Computed values

tetragonal W3Si4 (I4/mmm, no. 139) by rev-vdW-DF2 (remark: doubtful: it includes the strain energy of another functional's geometry) => E_f -0.3 eV/atom
rhombohedral PtPd3Ga4 (R3, no. 146) by SevenNet-l3i5 (machine-learned potential) => mean atomic volume 15 Å³/atom
Cu2HgSnSeTe3 (Cm) by SevenNet-0 (machine-learned potential) => mean atomic volume 30 Å³/atom
monoclinic YWN3 (C2/c, no. 15) by r²SCAN => mean atomic volume 15 Å³/atom
hexagonal Zr3PdNiCuAl3 (P-6, no. 174) by LDA (remark: doubtful: it includes the strain energy of another functional's geometry) => E_f -0.6 eV/atom
tetragonal Mo10B4AsP (I422, no. 97), uniaxial strain ∥ [100]: +2%, transverse dimensions constant by PBEsol => calculated Eg 0.0 eV
monoclinic P4SO6 (P21/c, no. 14), at 1 GPa by rVV10 => wavenumber of the lowest-lying optical phonon at the Brillouin zone centre (negative if imaginary) 50.78 cm^-1
rutile-type RuO2, strained +6.75% in shear between [100] and [001] by LDA (VWN) => calculated Eg 0.0 eV; vs experiment: unstrained RuO2 (P42/mnm): band gap 0 eV (a metal, no gap)
hexagonal UIrAl (P-62m, no. 189) by HSE06 (remark: doubtful: it includes the strain energy of another functional's geometry) => E_f -1.0 eV/atom
trigonal La3YLu2O9 (P3m1, no. 156), +0.5% strain applied along the [0001] axis by HSE06 => calculated Eg 5.4 eV
tetragonal NiPd2Fe (P4/mmm, no. 123), (001)-plane biaxial strain: -1% by HSE06 => magnetization M 1.3 μB per atom
tetragonal LaYO2Te (I4mm, no. 107) by SevenNet-0 (machine-learned potential) => mean atomic volume 21 Å³/atom